Zn2Hg2BeTe5 (#160)
functional: PET-OMat-S (machine-learned potential)
volume: 31.0 Å³ per atom

IrRuLaB2 (#119)
functional: DFT (LDA)
volume: 15.1 Å³ per atom

AgNi3Co2 (#123), +1.5% isotropic strain within the (001) plane
functional: DFT-PBEsol
volume: 11.6 Å³ per atom

ZnLiRbF6 (#149), -1.5% axial strain in the [0001] direction
functional: DFT-HSE06
volume: 15.8 Å³ per atom

antiperovskite AuCa3N
functional: MS-PBEl
volume: 23.2 Å³ per atom
measured: volume 22.42 Å³/atom (diffraction)

RhSbSe (P213), at 10 GPa
functional: r2SCAN+rVV10
volume: 18.6 Å³ per atom

Hf4TiTaSi4 (#83)
functional: DFT-HSE06
volume: 17.1 Å³ per atom

Sc3BrCl2I6 (#8)
functional: PET-OMat-S+D3(BJ) (machine-learned potential)
volume: 40.4 Å³ per atom

KGeSb (#186)
functional: PET-OMAD-S (machine-learned potential)
volume: 31.3 Å³ per atom

Zr3C2 (R-3m)
functional: DFT-PBEsol
volume: 15.3 Å³ per atom

Ag2B2Te3Se (#5)
functional: DFT-PBEsol
volume: 22.0 Å³ per atom

Zn3PI3 (#6)
functional: PET-MAD-S 1.6+D3(BJ) (machine-learned potential)
volume: 29.0 Å³ per atom

In5AlNi2Ir4 (#139)
functional: DFT-HSE06
volume: 15.6 Å³ per atom

AlCu2Mn Heusler alloy (#225)
functional: MACE-MPA-0 (machine-learned potential)
volume: 13.1 Å³ per atom
measured: volume 13.17 Å³/atom (diffraction)

Hf2B (#166)
functional: DFT (LDA)
volume: 15.4 Å³ per atom

Al5P4Sb (#82), -3% isotropic strain within the (001) plane
functional: GFN1-xTB (tight binding)
volume: 21.2 Å³ per atom

ZnSnMg4O6 (#12)
functional: DFT-r2SCAN
volume: 10.6 Å³ per atom

InCl (Cmcm), -0.75% biaxial strain in the (001) plane
functional: DFT-r2SCAN
volume: 29.3 Å³ per atom
measured: unstrained InCl (P213): volume 29.56 Å³/atom (diffraction)

Be5S4Te (#119)
functional: DFT (LDA)
volume: 15.2 Å³ per atom

SnZn4Se4Te (R3m)
functional: r2SCAN+rVV10
volume: 26.2 Å³ per atom

Cu2Hf (#191), +0.75% isotropic strain within the (0001) plane
functional: SG4
volume: 14.6 Å³ per atom

InAg2Cu (#139)
functional: DFT-PBEsol
volume: 16.4 Å³ per atom

WCoF6 (#148)
functional: PET-OMat-S (machine-learned potential)
volume: 14.8 Å³ per atom

Al2Ga5P3Sb4 (#160)
functional: DFT-HSE06
volume: 25.2 Å³ per atom